Calculated properties

crystal & space group & system & method & volume per atom [A^3/atom] & lab value \\
\hline
Ca$_{2}$IrPdZn & Cm & - & HSE06 & 20.9 & - \\
Pt7Zn & Fm-3m & - & HISS & 14.8 & - \\
ZrSn2S4Se2 & P3m1 & at 1 GPa & r2SCAN+D3(BJ) & 23.1 & - \\
Cu$_{3}$Al & Pmm2 & - & r2SCAN & 12.1 & - \\
Ba$_{2}$ScBiO$_{6}$ & Fm$\bar{3}$m & - & PBEsol & 14.5 & - \\
Sb$_{4}$Se$_{4}$TeS & P2/m & biaxial ε$_{∥}$ = -1%, (001) plane & rVV10 & 28.4 & - \\
FePtNi & I4mm & biaxial ε$_{∥}$ = +0.8%, (110) plane & PET-OMat-S (machine-learned potential) & 13.0 & - \\
Ta$_{3}$Mo$_{4}$ & R3m & - & PBEsol & 16.2 & - \\
TiAgAu & I4mm & - & AM05 & 16.3 & - \\
BeHg$_{3}$S$_{2}$Se$_{2}$ & Fmm2 & biaxial ε$_{∥}$ = +2%, (001) plane & r2SCANh & 24.2 & - \\
KIrS2 & R3m & - & LDA & 19.0 & - \\
TiSi4C5 & I-4 & - & r2SCAN & 10.9 & - \\
BaSrPt$_{2}$Ga$_{2}$Sn$_{4}$ & Amm2 & - & r2SCAN & 24.7 & - \\
ScZrV$_{2}$Sb$_{2}$ & I4mm & - & LDA & 18.4 & - \\
BeHg2Cd2S5 & Imm2 & - & HSE06 & 23.1 & - \\
CuTi2As3 & P-4m2 & - & N12 & 15.2 & - \\
KNaCdS$_{2}$ & I$\bar{4}$m2 & - & SCAN+rVV10 & 24.9 & - \\
InAsO4 & Cmmm & - & LDA & 10.7 & - \\
Na$_{3}$F$_{2}$Cl & P$\bar{3}$m1 & - & r2SCAN & 15.0 & - \\
HfMoSn$_{2}$S$_{8}$ & C2/m & biaxial ε$_{∥}$ = +1.5%, (010) plane & r2SCAN+SOC & 23.6 & - \\
Zr2AgAs4 & P-4m2 & - & r2SCAN & 19.9 & - \\
IrNiCu & I4mm & P = 5 GPa & r2SCAN & 12.0 & - \\
HfSiO$_{4}$ (hafnium silicate) & I4$_{1}$/amd & biaxial ε$_{∥}$ = -1%, (100) plane & LDA & 10.4 & unstrained HfSiO4 (I41/amd): volume 10.73 Å³/atom (diffraction) \\
ScZrMo$_{4}$ & F$\bar{4}$3m & - & HSE06 & 17.9 & - \\